Calculated properties

Q: What does GGA-PBEsol give for the wurtzite CdO(11-20) surface (film thickness 7.3 Å)?
A: The VBM depth below vacuum is 5.96 eV.

Q: What does PET-MAD-S 1.6 (machine-learned potential) give for the ThPd(001) surface (space group Pnma) (film thickness 11.6 Å)?
A: The surface formation energy is 1.42 J/m².

Task: estimate the GGA-PBEsol result for LiFeP (space group P4/nmm).
Answer: electronic DOS in a window of about ±0.4 eV centered on the Fermi energy 0.492 states/eV per atom

Task: estimate the r²SCAN+D4 result for a sheet of Bi3SbS2TeSe3 (space group Cm) (2 layers) (remark: doubtful).
Answer: E_vac − E_CBM 5.54 eV

Q: What does DFT-LDA give for a neutral O vacancy (site 3 of 10) in Ta3NbO10 (space group Pm) (28-atom cell, from the pure elements)?
A: The ΔE_f is 6.31 eV.

Q: What does PBE+D3(BJ) give for Te on the Se site (Te_Se) (next to 3 In) in In3GaSe2S2 (space group R3m) (sublattice concentration 1/8)?
A: The substitutional energy is 0.65 eV.

Task: estimate the GGA-PBE result for a neutral Fe monovacancy (V_Fe) in FeSbAs (space group Pmn2_1) (supercell size: 24 atoms, reference: pure elements).
Answer: ΔE_f 1.47 eV

Q: What does GGA-PBEsol give for PbSnSSe (space group P3m1) (remark: without LO-TO splitting)?
A: The top zone-centre optical mode is 196 cm-1.

Q: What does GGA-PBEsol give for a sheet of BiSbTeSe2 (remark: doubtful)?
A: The VBM depth below vacuum is 5.56 eV.

Q: What does GGA-PBE give for a neutral Hf monovacancy (V_Hf) (next to 4 P and 4 Si) in Hf2Si2PI (space group P4mm) (supercell size: 24 atoms, reference: pure elements)?
A: The ΔE_f is 5.08 eV.

Task: estimate the BLYP result for Ag4SO (space group P-43m).
Answer: Poisson's ratio ν_H in the Hill approximation 0.468, longitudinal wave velocity of the polycrystalline aggregate 3.068 km s⁻¹, transverse elastic wave velocity in the polycrystal 0.757 km s⁻¹ and Debye temperature derived from elastic moduli 89.10 K

Task: estimate the GGA-PBE result for the (11-20) surface of SrMgSeTe (space group R3m) (6.5 Å film).
Answer: mean nearest-neighbour distance 2.748 Å, extent of the slab's atomic coordinates along the surface normal 4.935 Å and shortest interatomic distance d_min 2.542 Å

Task: estimate the GGA-PBE result for AgAlSSe (space group R3m) (ε_biaxial = +3%, strain plane (0001) in the ordered-cell basis).
Answer: a 4.208 Å and cell parameter along the c axis 19.56 Å

Task: estimate the SevenNet-0+D3(BJ) (machine-learned potential) result for InGaTe2 (space group P6_3mc).
Answer: mean atomic volume 32.8 Å3/atom

Task: estimate the HSE result for the ScAlN2(11-20) surface (space group P3m1) (film thickness 5.0 Å).
Answer: calculated smallest direct gap 2.820 eV

Task: estimate the GGA-PBE result for N on the O site (N_O) (site 3 of 3) in Ta2O5 (space group Cmmm) (sublattice concentration 1/20).
Answer: total spin moment per cell 1 Bohr magnetons and maximum atom-resolved spin moment 0.506 Bohr magnetons

Q: What does r²SCAN give for a sheet of MoSeTe (space group P63mc) (2 layers) (remark: doubtful)?
A: The VBM depth below vacuum is 4.24 eV.

Q: What does rev-vdW-DF2 give for In2Ga2Te2SeS (space group Cm)?
A: The formation energy from the elements is -0.40 eV atom⁻¹.

Task: estimate the GGA-PBEsol result for Sn2GeSi5 (space group Amm2).
Answer: longitudinal wave velocity of the polycrystalline aggregate 5.770 km s⁻¹, transverse elastic wave velocity in the polycrystal 3.340 km s⁻¹ and Debye temperature derived from elastic moduli 385.0 K

Q: What does GGA-PBE give for Hf2Ta2VC5 (space group R3m)?
A: The electronic DOS in a window of about ±0.4 eV centered on the Fermi energy is 0.315 states/eV per atom.

Q: What does RPBE give for Hf5TiN6 (space group P-3m1)?
A: The bulk elastic modulus is 246 GPa.

Task: estimate the PBE0@PBE result for a neutral O monovacancy (V_O) (3-fold site) in Ba2H3NO6 (space group P-62m) (supercell size: 24 atoms).
Answer: calculated largest gap near E_F 5.329 eV and calculated occupied-unoccupied gap 5.329 eV

Task: estimate the r²SCAN+D3(BJ) result for the 4H-Ge(10-10) surface (hydrogen-terminated film, 6.9 Å thick).
Answer: E_vac − E_CBM 3.38 eV

Task: estimate the PBE+U result for Hf2TiGeO8 (space group P2).
Answer: E_mix (ref. HfTiO4 and HfGeO4, both P2/c) -3.755 meV per atom

Q: What does DFT-LDA give for the L11 PtPd(11-20) surface (film thickness 9.8 Å) (remark: doubtful: it includes the strain energy of another functional's geometry)?
A: The surface formation energy is 2.57 J/m².

Q: What does r²SCAN+D3(BJ) give for Cd2InGa3S8 (space group C2) (remark: doubtful: it includes the strain energy of another functional's geometry)?
A: The E_mix (ref. CdIn2S4 and CdGa2S4, both Ama2) is -12.54 meV per atom.

Q: What does DFT-LDA give for the Ga3NAs2(11-20) surface (space group P3m1) (film thickness 5.6 Å)?
A: The VBM depth below vacuum is 5.26 eV.

Task: estimate the GGA-PBE result for Co on the Ni site (Co_Ni) in NiIrGe (space group P4/nmm) (25% Co-doped) (remark: doubtful: the average over energy may be far from the value at the Fermi level itself, and can even change the other way).
Answer: electronic DOS in a window of about ±0.4 eV centered on the Fermi energy 0.820 states/eV per atom

Task: estimate the r²SCAN result for a neutral B monovacancy (V_B) (site 3 of 4) in AlGaB4N6 (space group Pm) (supercell size: 24 atoms, reference: pure elements).
Answer: ΔE_f 7.25 eV

Q: What does HSE give for Cd on the Ga site (Cd_Ga) (site 1 of 4) in Ga4Al2N3P3 (space group P3m1) (sublattice concentration 1/12) (remark: doubtful: the step to a band edge, which was taken from another method's bands, may not hold here)?
A: The calculated occupied-unoccupied gap is 0.000 eV.

As measured, In2S3 (I41/amd) has a formation enthalpy of -0.74 eV/atom (298 K, thermochemical tables).
Q: What does GGA-PBE give for In2S3 (space group R-3c)?
A: The formation energy from the elements is -0.54 eV atom⁻¹.

Task: estimate the r²SCAN+D3(BJ) result for the (11-20) surface of In3NAs2 (space group P3m1) (6.0 Å film).
Answer: VBM depth below vacuum 5.08 eV